PtCs$_{2}$Ge$_{2}$ [C2/c], non-spin-polarized; r2SCAN+rVV10; enthalpy of formation: -0.3 eV/atom
Ti$_{4}$Sc$_{5}$N$_{7}$ [R$\bar{3}$m]; DFT (r2SCAN); enthalpy of formation: -1.9 eV/atom
Hf2N2Se [P-3m1]; hybrid DFT (HSE06); enthalpy of formation: -1.8 eV/atom
IrB [P$\bar{6}$m2]; DFT (r2SCAN); enthalpy of formation: -0.2 eV/atom
GaLaTe$_{2}$ [P2$_{1}$/m]; DFT (r2SCAN); enthalpy of formation: -1.2 eV/atom
GaHf$_{3}$N [Cmcm]; DFT (r2SCAN); enthalpy of formation: -1.1 eV/atom
Zn$_{3}$Zr [Pm$\bar{3}$m]; DFT (r2SCAN); enthalpy of formation: -0.3 eV/atom
TcWNb$_{10}$Bi$_{4}$O$_{36}$ [P$\bar{1}$]; DFT (r2SCAN); enthalpy of formation: -2.5 eV/atom
LiMgNiZn3 [P3m1]; hybrid DFT (HSE06); enthalpy of formation: -0.2 eV/atom
AgBS$_{2}$ [I$\bar{4}$2d]; r2SCAN+rVV10; enthalpy of formation: -0.3 eV/atom
RhRu [C2/m]; DFT (r2SCAN); enthalpy of formation: 0.0 eV/atom
Fe$_{2}$Ge [P$\bar{3}$m1]; DFT (r2SCAN); enthalpy of formation: 0.1 eV/atom
LaLi$_{5}$NaSb$_{3}$ [R3m]; r2SCAN+rVV10; enthalpy of formation: -0.9 eV/atom
Pd$_{3}$CaBa$_{2}$O$_{6}$ [Fmmm]; r2SCAN+rVV10; enthalpy of formation: -1.9 eV/atom
Mn2GaB2 [R-3m]; BEEF-vdW; enthalpy of formation: -0.3 eV/atom
SnTaN2 [P63/mmc]; DFT (r2SCAN); enthalpy of formation: -0.5 eV/atom
Ta$_{2}$O$_{5}$ [Cmmm]; r2SCAN+rVV10; enthalpy of formation: -3.0 eV/atom [measured: Ta2O5 (phase not stated): formation enthalpy -486 kcal/mol (298 K)]
alpha-Y$_{2}$Si$_{2}$O$_{7}$ [P$\bar{1}$]; DFT (r2SCAN); enthalpy of formation: -3.5 eV/atom
Co8Ga [I4/mmm]; DFT (r2SCAN); enthalpy of formation: 0.0 eV/atom
Zr15WO9N16 [R3]; DFT (r2SCAN); enthalpy of formation: -2.3 eV/atom
Hf$_{2}$CaN$_{3}$ [Immm]; r2SCAN+rVV10; enthalpy of formation: -1.9 eV/atom
ScCuSrBaO$_{3}$Se [P4/nmm]; HSE06+D3; enthalpy of formation: -2.7 eV/atom
YOF [Pnma]; PBE0; enthalpy of formation: -4.0 eV/atom [measured: YOF (R-3m): formation enthalpy -1235 kJ/mol (powder, 298 K, oxide melt drop solution calorimetry)]
CrSnSbO6 [P42nm]; DFT (r2SCAN); enthalpy of formation: -1.9 eV/atom